Computed values

Formula & Symmetry & System & Functional & Remark & Result & expt. \\
\hline
c-AsB & - & [110], [001] shear strain component = +1.8% & HSE06 & - & calculated lowest direct bandgap 3.892 eV & unstrained AsB (zinc blende, F-43m): smallest direct gap 4.12 eV (300 K, spectroscopic ellipsometry) \\
delta-Sb$_{2}$Te & - & -0.75% equibiaxial strain in (10-10) & rVV10 & - & lowest zone-center optical phonon frequency (negative if imaginary) 26.85 cm-1 & - \\
AgCuN$_{2}$ & C2/m, no. 12 & - & PBEsol & - & lowest zone-center optical phonon frequency (negative if imaginary) 136.9 cm-1 & - \\
BrCd$_{2}$Cl$_{5}$Cs$_{2}$ & Cm, no. 8 & - & r2SCAN & - & density 4.123 g/cm³; ⟨d$_{NN}$⟩ 2.833 Å; a-axis lattice constant 14.45 Å; lattice constant b 4.042 Å; unit-cell parameter c 10.31 Å; angle between the a and c axes of the conventional cell 90.31 degrees & - \\
Hf$_{3}$Rh & Fm-3m, no. 225 & with the lattice vectors of Nb$_{3}$Rh & HSE06 & - & lowest zone-center optical phonon frequency (negative if imaginary) 132.1 cm-1 & - \\
S$_{3}$SeZr$_{4}$ & I4mm, no. 107 & - & PBEsol & - & B$_{0}$ 118 GPa & - \\
Bi$_{3}$O$_{2}$S$_{3}$ & I4/mmm, no. 139 & +1.5% uniaxial strain parallel to [100] & r2SCAN+D3(BJ) & - & average volume per atom 21 Å³ per atom & unstrained Bi3O2S3 (I4/mmm): volume 20.31 Å³/atom (diffraction) \\
RuTa$_{3}$W$_{4}$ & Pmm2, no. 25 & - & HSEsol & - & calculated bandgap 0.0 eV & - \\
AgNiO$_{2}$ & C2/m, no. 12 & - & SevenNet-l3i5 (machine-learned potential) & doubtful: it relaxed to a cell whose proportions differ from the given one's by over 8% & maximum zone-centre vibrational frequency of the computational cell 377.6 cm-1 & - \\
Ba$_{3}$S$_{4}$Sn & Pmm2, no. 25 & P = 4 GPa & PBEsol & without LO-TO splitting & maximum zone-center phonon frequency (no LO-TO splitting) 275 cm-1 & - \\
PdSi2 & Fm-3m & - & PET-OMAD-S (machine-learned potential) & - & B$_{0}$ 134 GPa & - \\
CaMg$_{2}$Sb$_{2}$ & P-3m1, no. 164 & (0001)-plane biaxial strain: +3%, cell clamped out of plane & PBEsol & - & ⟨d$_{NN}$⟩ 2.987 Å; shortest Sb–neighbor distance in the first coordination shell 2.908 Å; longest Sb–X distance (X = first-shell neighbor) 3.303 Å & - \\
RhSrZn & P-6m2, no. 187 & - & PBEsol & - & DOS near E$_{F}$ (about ±0.2 eV) 0.346 states/eV per atom; mean magnitude of the group velocity on the Fermi surface 6.814 10⁵ m/s; G$_{VRH}$ 25.30 GPa; VRH-averaged elastic modulus E 67.06 GPa; elastic stiffness constant C$_{11}$ 123.9 GPa; elastic stiffness constant C$_{12}$ 78.33 GPa & - \\
Ta3Ru & P4/mmm & - & PET-MAD-S 1.6 (machine-learned potential) & - & formation enthalpy -0.2 eV/atom & - \\
C$_{2}$Nb$_{2}$V & R-3m, no. 166 & - & PBEsol & - & ab-plane ρ × λ 13.15 10⁻¹⁶ Ω m²; ρλ figure of merit for c-axis transport 11.15 10⁻¹⁶ Ω m²; Hill-averaged Poisson ratio 0.265; isotropic aggregate V$_{P}$ 7.710 km s⁻¹; transverse acoustic velocity v$_{T}$ in polycrystalline form 4.363 km s⁻¹; elastic-constant Debye temperature T$_{D}$ 635.2 K & - \\
AlGa$_{3}$N$_{2}$P$_{2}$ & Pmm2, no. 25 & - & PBEsol & - & average volume per atom 15 Å³ per atom & - \\